When BiFeO3 (R3c) is measured, the volume is 12.48 Å³/atom (diffraction). Within HSE, rhombohedral BiFeO3 is found to have an average volume per atom of 13 Å³ per atom. Hg4Be3Se2Te5 in R3m, no. 160 was studied in GGA-PBEsol, where its E_form equals -0.2 eV per atom. Within MS-B86bl, Ti3NbCN2 in Imm2 (on the lattice of Hf3NbCN2) is found to have a calculated electronic band gap of 0.0 eV. Within N12-SX, SnZnSi2O6 in R3 (on the lattice of SnZnGe2O6) (remark: doubtful: the result may have an error that comes from the set-up or the analysis) is found to have a median energy of optical excitations of 9.916 eV. BaAuBiS3 in P21/m, no. 11 was studied in r²SCAN, where its E_form equals -1.0 eV per atom. Nb2W2S7Se in P3m1, no. 156 was studied in GFN1-xTB (tight binding), where its density of electronic states g(E) within roughly 0.4 eV on either side of the Fermi level equals 0.551 states/eV per atom. Within r²SCAN, IrNi4 in Immm, no. 71 is found to have a density of electronic states g(E) within roughly 0.2 eV on either side of the Fermi level of 1.277 states/eV per atom, a near-EF spin polarization of -53.27 % and a maximum local spin moment of 0.784 Bohr magnetons. When C24H18N6 (P-1) at ambient pressure is measured, the volume is 10.20 Å³/atom (298 K, diffraction). Within r2SCAN+rVV10, C24H18N6 in P-1, no. 2 (under 1 GPa) is found to have an average volume per atom of 9 Å³ per atom.